Simulation summary

| crystal | space group | case | measured | method | volume per atom [Å^3/atom] |
|---|---|---|---|---|---|
| CrTiN2 | P-6m2, no. 187 | under an applied pressure of 4 GPa | - | DFT-LDA | 8.3 |
| RuCuAl2 | P4/mmm | -3% biaxial strain in the (100) plane | - | PET-OMat-S (machine-learned potential) | 13.0 |
| Al4P2AsSb | Pmm2, no. 25 | +1% [100] uniaxial strain | - | PET-MAD-S 1.6 (machine-learned potential) | 23.3 |
| ordered SnS0.5Se1.5 | P-3m1, no. 164 | - | - | MACE-MPA-0+D3(BJ) (machine-learned potential) | 24.9 |
| MgGeSi2N4 | I-4, no. 82 | - | - | DFT (r2SCAN) | 11.4 |
| HfVCN | R3m, no. 160 | - | - | DFT (PBEsol) | 10.2 |
| Ga | Cmce | -2% uniaxial strain along [010] | unstrained Ga (Cmce): volume 19.47 Å³/atom (diffraction) | PET-OMat-S (machine-learned potential) | 20.1 |
| MnFeGe | P63/mmc | -0.5% biaxial strain in the (0001) plane | - | DFT-LDA | 11.3 |
| Ni2CoFe | Pmma, no. 51 | ε_biax = -1.6% in the (001) plane | - | MACE-MPA-0 (machine-learned potential) | 11.0 |
| Mg3Sr | P6_3/mmc, no. 194 | ε_biax = +0.75% in the (0001) plane | - | MACE-MPA-0 (machine-learned potential) | 30.2 |
| Cd3SeTe2 | C2/m, no. 12 | - | - | PET-MAD-S 1.6 (machine-learned potential) | 26.4 |
| MgZnO2 | Cm | -3% uniaxial strain along [100] | - | DFT (PBEsol) | 11.7 |
| wurtzite InN | P63mc | +1.5% biaxial strain in the (0001) plane | unstrained InN (P63mc): volume 15.39 Å³/atom (diffraction) | DFT (PBE) | 16.3 |
| TiSi2N4 | I-42d, no. 122 | - | - | MACE-MPA-0 (machine-learned potential) | 10.8 |
| orthorhombic bismuth fluoride | - | ε_biax = +2% in the (001) plane | unstrained BiF3 (Fm-3m): volume 12.10 Å³/atom (295 K, diffraction) | DFT (PBEsol) | 13.6 |
| ZnSnN2 | P-6m2 | - | - | RPBE+D3 | 15.1 |